{"formula": "wurtzite InP", "sg": "P63mc", "case": "uniaxial strain ∥ [0001]: +2%", "xc": "GW (G₀W₀@PBE)", "calculated band gap E_g [eV]": 0.96, "measured": "InP (P63mc): band gap = 1.42 eV (nanostructure, 300 K, photoluminescence)"}
{"formula": "Mo-Co compound Mo6Co7", "sg": "R-3m", "case": "biaxial ε_∥ = +1.6%, (0001) plane", "xc": "WC", "magnetic moment [μB/atom]": 0.15}
{"formula": "ZrO2 (zirconium oxide)", "sg": "P42/nmc", "case": "biaxial ε_∥ = -0.5%, (001) plane", "xc": "rev-vdW-DF2", "remark": "doubtful: the cell isn't fully relaxed", "atomic volume [A^3/atom]": 11.4, "measured": "unstrained ZrO2 (P42/nmc): volume = 11.13 Å³/atom (diffraction)"}
{"formula": "HfZr3Se8", "sg": "P-43m", "xc": "HSE06@PBE", "calculated minimum vertical band gap [eV]": 1.551}
{"formula": "ordered Ge0.75Si0.25", "sg": "Cm", "xc": "PET-MAD-S 1.6 (machine-learned potential)", "atomic volume [A^3/atom]": 22.1}
{"formula": "In3NP2", "sg": "P3m1", "xc": "PET-MAD-S 1.6 (machine-learned potential)", "ΔH_f [eV atom⁻¹]": -0.14}
{"formula": "Co-Ni-Al compound CoNiAl3", "sg": "R3m", "case": "biaxial ε_∥ = -2%, (0001) plane", "xc": "DFT-PBEsol", "out-of-plane strain normal to (0001) [%]": 2.293}
{"formula": "Re2Se3Te", "sg": "P3m1", "xc": "DFT-PBE", "remark": "doubtful: it includes the strain energy of another functional's geometry", "ΔH_f [eV atom⁻¹]": 0.07}
{"formula": "C", "case": "sheet", "xc": "DFT (LDA)", "remark": "doubtful", "WF [eV]": 4.49}
{"formula": "ZrSnS2Se2", "sg": "P3m1", "case": "uniaxial strain ∥ [1-100]: -1%", "xc": "HSE06@PBE", "calculated minimum vertical band gap [eV]": 2.006}
{"formula": "BAl2N3", "sg": "P3m1", "case": "at 12 GPa", "xc": "PET-OMAD-S (machine-learned potential)", "atomic volume [A^3/atom]": 8.6}
{"formula": "Mn-Fe-Pd-Ni compound MnFePd3Ni3", "sg": "Amm2", "case": "uniaxial strain ∥ [010]: +0.75%", "xc": "DFT-PBE", "lattice constant a [Å]": 3.732, "b lattice parameter [Å]": 7.619, "c [Å]": 7.412, "theoretical density [g/cc]": 9.552, "⟨d_NN⟩ [Å]": 2.588, "smallest first-neighbour distance of manganese [Å]": 2.592}
{"formula": "SiO2", "sg": "C2/c", "case": "biaxial ε_∥ = +0.8%, (010) plane", "xc": "AM05", "strain-induced change in total energy [meV per atom]": 0.116, "avg. in-plane stress (+ = tension) [GPa]": 0.690}
{"formula": "B2 NiMn", "sg": "Pm-3m", "xc": "DFT-r2SCAN", "magnetic moment [μB/atom]": 2.38}
{"formula": "Li-Au-Bi compound Li2AuBi", "sg": "F-43m", "xc": "rSCAN", "D(E) averaged from about 0.2 eV below to about 0.2 eV above E_F [states/eV per atom]": 0.103}
{"formula": "Ba2CrTeO6", "sg": "R-3m", "xc": "DFT-r2SCAN", "magnetic moment [μB/atom]": 0.00}
{"formula": "PtNiSi2 (platinum nickel silicide)", "sg": "Pmn21", "case": "uniaxial strain ∥ [010]: -1%", "xc": "DFT-PBEsol", "calculated band gap E_g [eV]": 0.00}
{"formula": "Ho3FeB7", "sg": "Cmcm", "xc": "DFT-PBE", "ΔH_f [eV atom⁻¹]": -0.62}
{"formula": "Li2NbBiO6 (lithium niobium bismuth oxide)", "sg": "R3", "case": "biaxial ε_∥ = -1%, (0001) plane", "xc": "DFT-PBEsol", "out-of-plane strain normal to (0001) [%]": 0.396}
{"formula": "HfSiC2", "sg": "R3m", "xc": "PET-MAD-S 1.6 (machine-learned potential)", "atomic volume [A^3/atom]": 13.1}
{"formula": "MnFeGaAs", "sg": "P21", "case": "+2.25% biaxial strain in the (010) plane", "xc": "DFT-PBEsol", "lattice constant a [Å]": 4.749, "b lattice parameter [Å]": 4.554, "c [Å]": 4.794, "theoretical density [g/cc]": 8.188, "⟨d_NN⟩ [Å]": 2.363, "smallest first-neighbour distance of arsenic [Å]": 2.336}
{"formula": "ordered Ta0.5Nb0.5B", "sg": "Pm", "xc": "DFT-PBE", "D(E) averaged from about 0.4 eV below to about 0.4 eV above E_F [states/eV per atom]": 0.216}
{"formula": "WTiO4", "sg": "Pmmm", "case": "+3% biaxial strain in the (100) plane", "xc": "DFT-r2SCAN", "remark": "doubtful", "strain-induced change in total energy [meV per atom]": 24.08}
{"formula": "wurtzite ZnSe", "sg": "P63mc", "xc": "WC", "calculated minimum vertical band gap [eV]": 1.038, "measured": "band gap = 2.8 eV (wurtzite, 300 K, direct)"}
{"formula": "Cu2S", "sg": "I41/amd", "case": "+2.25% biaxial strain in the (001) plane, other dimensions held", "xc": "DFT (LDA)", "D(E) averaged from about 0.2 eV below to about 0.2 eV above E_F [states/eV per atom]": 0.047}
{"formula": "Zn2LaSbO6", "sg": "R-3", "xc": "revTPSS", "calculated band gap E_g [eV]": 2.88}
{"formula": "ZrSnTe4 (zirconium tin telluride)", "case": "freestanding sheet", "xc": "DFT (LDA)", "D(E) averaged from about 0.2 eV below to about 0.2 eV above E_F [states/eV per atom]": 0.388}
{"formula": "NbS2", "case": "sheet", "xc": "revPBE", "D(E) averaged from about 0.2 eV below to about 0.2 eV above E_F [states/eV per atom]": 0.908, "average two-dimensional elastic modulus E_2D [N/m]": 86.87}
{"formula": "Ca5ZnO6 (calcium zinc oxide)", "sg": "P-6m2", "xc": "DFT-r2SCAN", "electron effective mass [m_e]": 0.49}
{"formula": "Sb2Se2Te", "case": "sheet, +1.5% uniaxial strain in its plane, at right angles to a shortest lattice vector", "xc": "DFT-PBE", "ionization energy [eV]": 5.54}
{"formula": "LiPbAlP2 (lithium lead aluminum phosphide)", "sg": "Pmmm", "xc": "DFT-r2SCAN", "D(E) averaged from about 0.2 eV below to about 0.2 eV above E_F [states/eV per atom]": 0.367}
{"formula": "Ba2TiVS6 (barium titanium vanadium sulfide)", "sg": "P-3m1", "case": "uniaxial strain ∥ [11-20]: +0.75%", "xc": "PET-OMAD-S (machine-learned potential)", "strain-induced change in total energy [meV per atom]": 0.264, "uniaxial stress (+ tensile, − compressive) [GPa]": 0.517}